First-principles data

PBEsol predicts that InS (Pnnm) (-4.5% biaxial strain in the (010) plane) (remark: doubtful: it relaxed to a cell whose proportions differ from the given one's by over 8%; without LO-TO splitting) has an ω$_{max}$(Γ) of 303 cm-1. Experiment gives unstrained InS (Pnnm) a highest zone-centre phonon of 317.6 cm⁻¹ (single crystal, 300 K, Raman scattering).
HSE06 gives Cu$_{2}$SiS$_{3}$ (Cmc2$_{1}$) (under biaxial strain of -3% in the (001) plane) a computed lowest direct band-gap energy E$_{dir}$ of 2.457 eV, an elastic strain energy of 16.54 meV atom⁻¹ and an average in-plane stress (σ$_{xx}$ + σ$_{yy}$)/2 (tensile > 0) of -5.117 GPa. Experimentally, unstrained Cu2SiS3 (Cc) has a band gap of 2.56 eV (powder).
HSE06 gives Ca3BiBrCl2 (P4/mmm) (remark: without LO-TO splitting) an ω$_{max}$(Γ) of 253 cm-1.
HSE06 predicts that TiAu$_{5}$ (Cmmm) has a volume per atom of 17.4 Å³ per atom.
PBEsol+DMFT gives ZnHgTi$_{2}$O$_{6}$ (R3) (-1.2% strain applied along the [0001] axis) a maximum PM-phase persistent d-shell moment of 0.045 μB and a largest instantaneous d-electron local moment of 1.173 μB.
r2SCAN predicts that Ti4Pt (R-3m) has a lowest q = 0 optical phonon frequency ν$_{opt}$ (minus sign if imaginary) of 143.6 cm-1.
HSE06 predicts that LaZrAs (P4/nmm) has a computed E$_{gap}$ of 0.00 eV.
WC gives YCu$_{2}$Ga$_{2}$ (I4/mmm) a N(E) within ~0.2 eV of E$_{F}$ of 0.460 states/eV per atom.
optB86b-vdW gives Rh$_{7}$Al (Fm$\bar{3}$m) an incompressibility of 259 GPa.
r2SCAN+rVV10 predicts that iron monoaluminide (Imma) (under biaxial strain of +1% in the (001) plane) has a volume per atom of 12.8 Å³ per atom. In experiments on unstrained FeAl (Pm-3m), the volume is 12.32 Å³/atom (diffraction).
r2SCAN predicts that SrCu2O2 (I41/amd) (-2% uniaxial strain along [001]) has a lowest q = 0 optical phonon frequency ν$_{opt}$ (minus sign if imaginary) of 56.04 cm-1, an average ε$_{∞}$ of 5.580, a directionally averaged long-wavelength refractive index of 2.362 and a signed birefringence (n$_{ε}$ − n$_{ω}$) of -0.050.
HSE06 predicts that ordered ZnSe$_{0.8}$Te$_{0.2}$ (Imm2) has a computed E$_{gap}$ of 2.03 eV.
PBEsol gives Mg$_{2}$Be$_{3}$S$_{4}$Se (Imm2) an incompressibility of 75 GPa.
r2SCAN gives dicobalt nitride (Pnnm) (under biaxial strain of +1.6% in the (001) plane) a lattice parameter a of 4.269 Å, a cell parameter along the b axis of 4.626 Å, a unit cell dimension c of 2.746 Å, a density of 8.075 g cm⁻³, a mean nearest-neighbour distance of 1.881 Å and a shortest bond length from Co to its first coordination sphere of 1.881 Å. When Co2N (Pnnm) is measured, a = 4.606 Å (X-ray powder photographs, on the paper's own axes). When unstrained Co2N (Pnnm) is measured, the density is 7.66 g/cm³ (X-ray density).
PBEsol gives Ti$_{6}$MoWCo$_{4}$ (I4/mmm) a volume per atom of 13.6 Å³ per atom.
r2SCAN gives MgCd$_{2}$S$_{3}$ (P3m1) a lowest q = 0 optical phonon frequency ν$_{opt}$ (minus sign if imaginary) of 28.30 cm-1, an average ε$_{∞}$ of 4.799 and a directionally averaged long-wavelength refractive index of 2.191.
RPA@r2SCAN gives orthorhombic LiNO2 (Imm2, No. 44) a ΔE$_{f}$ of -0.93 eV per atom. As measured, LiNO2 (phase not stated) has a formation enthalpy of -372.4 kJ/mol (298 K).
PBEsol+DMFT predicts that rhombohedral LaFeO3 (R-3c) (at 5 GPa) has a maximum PM-phase persistent d-shell moment of 4.604 μB and a largest instantaneous d-electron local moment of 4.639 μB.
r2SCAN predicts that MnFeCo$_{2}$Ni$_{6}$ (Pm) has a density of 8.775 g cm⁻³, a mean nearest-neighbour distance of 2.475 Å, a lattice parameter a of 4.329 Å, a cell parameter along the b axis of 2.497 Å, a unit cell dimension c of 10.27 Å and a β (conventional cell) of 98.00 deg.
r2SCAN predicts that InGa$_{3}$As$_{2}$P$_{2}$ (Amm2) (remark: without LO-TO splitting) has an ω$_{max}$(Γ) of 346 cm-1.
BEEF-vdW predicts that ordered InAs$_{0.25}$Sb$_{0.75}$ (P3m1) has a volume per atom of 35.6 Å³ per atom.
PBEsol predicts that Be2SnGeAs4 (I-4) (+2% biaxial strain in the (001) plane) has an elastic strain energy of 6.312 meV atom⁻¹ and an average in-plane stress (σ$_{xx}$ + σ$_{yy}$)/2 (tensile > 0) of 2.373 GPa.
sX-LDA predicts that SrZn$_{2}$As$_{2}$ (I4/mmm) has a computed E$_{gap}$ of 0.53 eV.
MACE-MPA-0 (machine-learned potential) gives Sc$_{3}$Pt$_{2}$Al (Immm) ((001) biaxial strain, ε$_{∥}$ = -3%, ε$_{⊥}$ = 0) a lowest q = 0 optical phonon frequency ν$_{opt}$ (minus sign if imaginary) of 58.69 cm-1.